Task: estimate the SOGGA result for orthorhombic antiperovskite Ca3SiO (Pnma) (at 1.5 GPa) (remark: doubtful).
Answer: average volume per atom 19.8 Å3/atom
As measured, Ca3SiO (Pnma) at ambient pressure has a volume of 20.98 Å³/atom (diffraction).

Q: What does DFT (r2SCAN) give for Ru2PtNiN (P4/mmm) (at 10 GPa)?
A: The average volume per atom is 11.8 Å3/atom.

Task: estimate the hybrid DFT (HSE06) result for CuAuSn (I4/mmm) (ε_[100] = +3.6%, uniaxial).
Answer: average volume per atom 18.5 Å3/atom

Task: estimate the PBEsol+D3(BJ) result for tin disulfide (Fd-3m).
Answer: average volume per atom 22.4 Å3/atom

Q: What does r2SCAN+D3(BJ)-ATM give for Sc3Ru2Ga (P4/mmm) (+2% biaxial strain in the (001) plane)?
A: The average volume per atom is 17.3 Å3/atom.

Task: estimate the EAM (force field) result for A15 Zr3Au ((110) plane strained biaxially by -2%).
Answer: average volume per atom 22.8 Å3/atom
Experimentally, unstrained Zr3Au (Pm-3n) has a volume of 20.64 Å³/atom (diffraction).

Task: estimate the DFT (r2SCAN) result for Mn2Ir (C2/m) (at 6 GPa).
Answer: average volume per atom 11.6 Å3/atom

Q: What does PET-OMat-S (machine-learned potential) give for ordered Sb2S0.5Se2.5 (C2/m)?
A: The average volume per atom is 29.7 Å3/atom.

Q: What does DFT (PBEsol) give for BaGa2B2S7 (R32)?
A: The average volume per atom is 27.6 Å3/atom.

Task: estimate the MACE-MPA-0 (machine-learned potential) result for LaAlSe2 (Cm) (at 1.5 GPa).
Answer: average volume per atom 24.8 Å3/atom

Task: estimate the DFT (r2SCAN) result for ZrAlNi6 (P4/mmm).
Answer: average volume per atom 11.9 Å3/atom

Q: What does DFT (PBEsol) give for orthorhombic SrCuO2 (at 5 GPa)?
A: The average volume per atom is 13.4 Å3/atom.

Q: What does BLYP give for Hg4Zn4Se7Te (P3m1)?
A: The average volume per atom is 28.9 Å3/atom.

Task: estimate the PBEsol+U result for scandium iodide (P6_3/m).
Answer: average volume per atom 40.6 Å3/atom

Task: estimate the SevenNet-0 (machine-learned potential) result for Mo7Co (R-3m) (remark: not the ground state).
Answer: average volume per atom 15.4 Å3/atom

Task: estimate the DFT (r2SCAN) result for PbCd3SeTe3 (Pmm2).
Answer: average volume per atom 36.4 Å3/atom

Q: What does rVV10 give for CBrN (I4mm)?
A: The average volume per atom is 25.0 Å3/atom.

Task: estimate the hybrid DFT (HSE06) result for Co5Ni7 (Cmmm).
Answer: average volume per atom 11.3 Å3/atom

Q: What does DFT (r2SCAN) give for Na2PbI4 (P2/m)?
A: The average volume per atom is 39.1 Å3/atom.

Task: estimate the DFT (PBEsol) result for Y4AuZn (P4/mmm).
Answer: average volume per atom 25.4 Å3/atom

Q: What does r2SCAN+rVV10 give for iridium(III) iodide (R-3)?
A: The average volume per atom is 32.8 Å3/atom.

Task: estimate the DFT (PBEsol) result for double perovskite barium zinc tungstate.
Answer: average volume per atom 13.2 Å3/atom
Experimentally, it has a volume of 13.37 Å³/atom (diffraction).

Task: estimate the DFT (r2SCAN) result for Ti2TaCo (Ama2).
Answer: average volume per atom 15.1 Å3/atom

Q: What does DFT-LDA give for C5H10F6N2O4Se2 (P2_1/c)?
A: The average volume per atom is 10.6 Å3/atom.